Computed values

Task: estimate the r2SCAN result for LiCdSb (P63/mmc).
Answer: cell volume per atom 24.8 Å³/atom

Q: What does r2SCAN give for Ni20 P13 Zr6 (P$\bar{6}$)?
A: The cell volume per atom is 12.4 Å³/atom.
In experiments on it, the volume is 12.54 Å³/atom (diffraction).

Q: What does r2SCAN give for rock-salt YS (Fm-3m)?
A: The cell volume per atom is 21.1 Å³/atom.
Measurements on it find a volume of 20.65 Å³/atom (diffraction).

Q: What does r2SCAN+D4 give for C3 N8 O6 (P2$_1$2$_1$2)?
A: The cell volume per atom is 12.2 Å³/atom.
In experiments on it, the volume is 12.33 Å³/atom (130 K, diffraction).

Task: estimate the r2SCAN+rVV10 result for Ag1 Sb1 Te1 (C2/m).
Answer: cell volume per atom 27.9 Å³/atom

Task: estimate the r2SCAN result for Cs3 Na1 Pb4 (Cmcm).
Answer: cell volume per atom 45.1 Å³/atom
When it is measured, the volume is 43.46 Å³/atom (diffraction).

Q: What does r2SCAN give for H4 Mg1 Pd4 (I4/m)?
A: The cell volume per atom is 9.7 Å³/atom.

Task: estimate the BEEF-vdW result for Heusler Cu2HfAl (Fm-3m).
Answer: cell volume per atom 15.1 Å³/atom